K3NaTh2O6 (C2/c): calculated and measured properties

Volume
- calculated, r²SCAN: 17.78 Å³/atom
- lab: 17.76 Å³/atom (diffraction)